Computed values

At the PET-MAD-S 1.6+D3(BJ) (machine-learned potential) level, Sb2BiPTe2Se4 (Cm, no. 8) shows a cell volume per atom of 28.8 Å³/atom.

At the DFT (r2SCAN) level, ordered Cs0.5Rb0.5LiZnO2 (C222, no. 21) shows a cell volume per atom of 14.6 Å³/atom.

According to HISS, SnTaSe2 (P-6m2, no. 187) has a cell volume per atom of 23.1 Å³/atom.

At the PET-MAD-S 1.6 (machine-learned potential) level, wurtzite GaAs (P63mc) shows a cell volume per atom of 22.8 Å³/atom. In the lab, GaAs (F-43m) shows a volume of 22.59 Å³/atom (diffraction).